DFT results

monoclinic IrVO4 (Pc)
functional: r²SCAN
magnetic moment: 0.00 μ_B/atom

monoclinic TiNb2O7 (Cm)
functional: r²SCAN
magnetic moment: 0.00 μ_B/atom

Ce6CoBi2 (P21/c)
functional: r²SCAN
largest local moment: 1.28 μB
saturation magnetic polarisation J_s: 0.42 T
Fermi-level spin polarization magnitude: 21 %
E(lowest non-FM order) − E(FM): 5 meV per magnetic atom

chalcopyrite AgAlS2
functional: an optimally tuned hybrid (PBE-based, with a spin-orbit correction)
theoretical difference between the minimum direct gap and the fundamental gap with the optimally tuned hybrid functional: 0.00 eV

rhombohedral CsF3 (R-3m)
functional: r2SCAN+rVV10
B_0: 26 GPa

tetragonal Mg2NiH4 (I-42m)
functional: r²SCAN
density: 2.68 g cm⁻³
E_hull (compound itself excluded from the hull): 41 meV atom⁻¹
cohesion energy: 2.74 eV/atom
expt.: Mg2NiH4 (C2/c): density = 2.72 g/cm³

WOsPt (Pnma)
functional: r²SCAN
density: 21.17 g cm⁻³
E_hull (compound itself excluded from the hull): 15 meV atom⁻¹
cohesion energy: 7.44 eV/atom
density of states at the Fermi level: 0.38 per eV per atom

rock-salt BaSe (Fm-3m)
functional: HSEsol
formation energy: -2.31 eV/atom
expt.: formation enthalpy = -89 kcal/mol (298.15 K)

monoclinic Cs2CrMoS4 (C2)
functional: HSE06
theoretical E_gap: 1.12 eV

rhombohedral V2Ni3Si (R-3m)
functional: r²SCAN
remark: the magnetic order is undecided
magnetic moment: 0.20 μ_B/atom

Li5OI3 (P4/m)
functional: PBE
formation energy: -1.33 eV/atom

hexagonal YbPt (P6_3/mmc)
functional: PBE
magnetic moment: 0.00 μ_B/atom

monoclinic MnSbO4 (P2/c)
functional: PBEsol
largest local moment: 3.05 μB
saturation magnetic polarisation J_s: 0.00 T
Fermi-level spin polarization magnitude: 0.0 %
E(lowest non-FM order) − E(FM): -63 meV per magnetic atom

tetragonal SrBePH (P4/nmm)
functional: G0W0 from r2SCAN, before the exciton
theoretical G₀W₀ quasiparticle gap (excitonic effects neglected): 2.25 eV

monoclinic CsVWO6 (P2_1/m)
functional: r²SCAN
magnetic moment: 0.00 μ_B/atom

rhombohedral TlSbTe2 (R-3m)
functional: r2SCAN+rVV10
B_0: 36 GPa

Sr4Fe3CrO8 (P4/mmm)
functional: r²SCAN
density: 5.30 g cm⁻³
E_hull (compound itself excluded from the hull): 89 meV atom⁻¹
cohesion energy: 5.27 eV/atom
density of states at the Fermi level: 0.03 per eV per atom

tetragonal SrZnAl2Si (I4mm)
functional: r²SCAN
volume per atom: 20.0 Å3/atom

Ruddlesden-Popper Sr3Fe2O6 (I4/mmm)
functional: r²SCAN
magnetisation μ_0M computed with the r²SCAN functional: 0.00 T

double perovskite Sr2YRuO6
functional: r2SCAN+rVV10
largest local moment: 1.59 μB
saturation magnetic polarisation J_s: 0.00 T
E(lowest non-FM order) − E(FM): -38 meV per magnetic atom
expt.: ordered moment = 1.85 μB (powder, for Ru, 4.2 K, neutron diffraction)

triclinic ordered Ba0.5Ca0.5P3 (P1)
functional: r²SCAN
density: 3.28 g cm⁻³
E_hull (compound itself excluded from the hull): 55 meV atom⁻¹
cohesion energy: 3.79 eV/atom

orthorhombic YSiF (Cmcm)
functional: r²SCAN
B_0: 105 GPa

orthorhombic NdGdO3 (Cmc2_1)
functional: r²SCAN
formation energy: -3.64 eV/atom

rhombohedral SrBi2F8 (R-3m)
functional: PBE0
theoretical E_gap: 7.76 eV